Simulation summary

crystal  symmetry  system  functional  remark  result  measured
ordered Ba0.25Sr0.75ZrO3  Pm  La_{Zr} center (site 1 of 2), 1 out of 8  optPBE-vdW  -  calculated widest gap near the Fermi level 3.528 eV; calculated gap between filled and empty levels 0.000 eV  -
Cl2I4Rb2Th  C2/m  neutral O_{i} center, supercell size: 36 atoms  DD-PBE0  -  calculated widest gap near the Fermi level 4.748 eV; calculated gap between filled and empty levels 4.748 eV  -
Al2As3Ga  P3m1  Si_{As} center (next to 1 Al and 3 Ga), 1 out of 12  DFT-r2SCAN  -  calculated widest gap near the Fermi level 1.365 eV; calculated gap between filled and empty levels 0.000 eV  -
InAl7P2As6  Pm  -  DFT-HSE06  -  calculated widest gap near the Fermi level 2.069 eV; calculated gap between filled and empty levels 2.069 eV  -
CaGeO3 perovskite  Pnma  Sn substituting for Ca, 1 in 8  DFT-HSE06  doubtful  calculated widest gap near the Fermi level 1.862 eV  -
InSb  P3m1  Mn_{In} center, 1 out of 18  DFT-HSE06  -  calculated widest gap near the Fermi level 0.213 eV; net spin moment of the cell 4 μB; largest spin moment on one atom 4.386 μB  undoped InSb (cubic, F-43m): band gap = 0.18 eV (300 K)
pseudo-hollandite Cr5S8Tl  -  neutral V_{S} center (site 2 of 4), supercell size: 28 atoms  B3LYP  not the ground state; doubtful: the k-mesh, or the interpolation on it, may be too coarse  calculated widest gap near the Fermi level 0.677 eV; calculated gap between filled and empty levels 0.677 eV  -
corundum-type In2O3  -  -  AM05  -  calculated widest gap near the Fermi level 1.196 eV; calculated gap between filled and empty levels 1.196 eV  band gap = 3.0 eV (corundum type, approximate)
ordered Cd0.5Hg0.25Zn0.25S  P1  neutral F_{i} center, supercell size: 32 atoms  AM05  -  calculated widest gap near the Fermi level 1.026 eV; calculated gap between filled and empty levels 0.000 eV  -
LiLa2RuO6  P21/c  neutral Li-on-La antisite, 40-atom cell  HISS  not the ground state; doubtful  calculated widest gap near the Fermi level 0.749 eV  -
AlLuO6Y2  R-3  neutral V_{Y} center, supercell size: 30 atoms  DFT-HSE06  -  calculated widest gap near the Fermi level 4.274 eV; calculated gap between filled and empty levels 0.000 eV; net spin moment of the cell 3 μB; largest spin moment on one atom 0.637 μB  -
O4SnSr2  P4_2/ncm  P_{O} center (site 1 of 3), 1 out of 16  DFT-PBEsol  doubtful: the moment doesn't fit the electron count, so bands are partly filled on this k-mesh  calculated widest gap near the Fermi level 1.016 eV; calculated gap between filled and empty levels 0.000 eV  undoped O4SnSr2 (Cmce): optical gap = 4.6 eV (roughly, at an unstated temperature, by optical absorption)